Simulation summary

vdW-DF3-opt2 run on BeAg2SnSe4 (I-42m), Cu dopant on a Be site, 1 of 4 replaced (remark: doubtful: it includes the strain energy of another functional's geometry) finished: substitution energy = 1.17 eV
r2SCAN+D3(BJ)-ATM run on CsRbHg3Sn2S8 (P1) finished: energy of mixing from Cs2Hg3Sn2S8 and Rb2Hg3Sn2S8 in the P-1 structure = 0.734 meV/atom
DFT (PBEsol) run on (101) HfV2Ga4 surface (I4/mmm), film thickness 8.0 Å finished: density of states within about 0.2 eV of the Fermi level = 0.841 states/eV per atom
r2SCAN meta-GGA run on aluminum oxide (Pm), Sn dopant on an Al site (site 6 of 6), 1 of 12 replaced finished: lattice constant a = 7.460 Å, lattice constant b = 3.111 Å, lattice constant c = 7.644 Å, mean distance from the doped site to its 6 nearest neighbours = 2.182 Å, change in volume per atom = 6.651 %
PBEsol+DMFT run on Pd4Se (P-421c) finished: largest lasting moment of a d shell in the paramagnet = 0.030 μB, largest instantaneous moment of a d shell = 0.695 μB, mass enhancement of the quasiparticles = 1.083
SevenNet-l3i5 (machine-learned potential) run on Ba5LaO6 (C2/m), neutral O vacancy (site 2 of 2), 36-site supercell, all Δμ = 0 relative to the elemental phases finished: formation energy = 6.76 eV
DFT (PBEsol) run on Y8P4Se3 (C2/m), neutral P vacancy (site 2 of 3), 30-atom cell, from the pure elements finished: formation energy = 3.95 eV
EAM (force field) run on (100) FePtCu surface (Imm2), film thickness 5.4 Å finished: surface energy = 2.53 J/m2
DFT (PBEsol) run on imiterite (Ag2HgS2) (P21/c) finished: volume = 19.7 Å³/atom; vs experiment: volume = 20.34 Å³/atom (diffraction)
DFT (PBEsol) run on (110) Hf4NiGe4 surface (C2/m), film thickness 3.5 Å finished: surface energy = 2.16 J/m2
DFT (PBEsol) run on PbSnSTe (P21/m) (remark: doubtful) finished: mean electron effective mass = 0.16 m_e
r2SCAN meta-GGA run on triclinic La2W2O9, Mo dopant on a La site (site 1 of 2), 1 of 4 replaced finished: net spin moment of the cell = 3 μB, largest spin moment on one atom = 1.736 μB
optB86b-vdW run on platinum silicide, thin (101)-oriented layer, approx. thickness 8 Å, Co instead of the outermost Pt finished: work function = 4.45 eV
DFT (PBEsol) run on (010) YScSb2 surface (Pmmn), film thickness 12.0 Å finished: surface energy = 0.62 J/m2
TM run on Sn2Ge3S2Se3 (Cm), (010) surface, 7.9 Å film (remark: doubtful: it includes the strain energy of another functional's geometry) finished: surface energy = 0.25 J/m2
r2SCAN+SOC run on Ti4Pt5Zn (P4/mmm) finished: density of states within about 0.2 eV of the Fermi level = 0.886 states/eV per atom